First-principles data

DFT-PBEsol predicts that Bi2NSbZn6 (Fm-3m, #225) has a volume of 20 Å³/atom. DFT-PBEsol gives Ag2Mg3P2S (P4/mmm, #123) a volume of 18 Å³/atom. HISS gives Cu4IrNi3 (Cmm2, #35) (remark: doubtful) a volume of 12 Å³/atom. DFT-PBEsol predicts that PdY2Zn (P4/mmm, #123) has a volume of 21 Å³/atom. In the lab, Li3SbO4 (P2/c) shows a volume of 9.49 Å³/atom (293 K, diffraction). WC predicts that Li3SbO4 (lithium orthoantimonate) (I4/mmm, #139) has a volume of 10 Å³/atom. DFT-PBEsol gives W3MoSi2 (Fmm2) (-1% uniaxial strain along [100]) a volume of 14 Å³/atom. DFT-r2SCAN gives CuCrCl3Br (P1) (remark: not the ground state) a volume of 26 Å³/atom. r2SCAN+D3(BJ) predicts that HfS3Se3Zr2 (R3, #146) (ε_[11-20] = -1.5%, uniaxial) has a volume of 24 Å³/atom. In the lab, SrIn2S4 (Fddd) shows a volume of 25.66 Å³/atom (diffraction). DFT-HSE06 predicts that SrIn2S4 (I422) has a volume of 26 Å³/atom. TPSS predicts that K5H4Br (R-3m) has a volume of 26 Å³/atom. SevenNet-0 (machine-learned potential) predicts that SeSn3Te2 (I4/mmm, #139) (pressurized to 4 GPa) has a volume of 29 Å³/atom. In experiments on FeAl (Pm-3m), the volume is 12.32 Å³/atom (diffraction). DFT-r2SCAN gives FeAl (iron monoaluminide) (Pnma, #62) (remark: doubtful) a volume of 13 Å³/atom.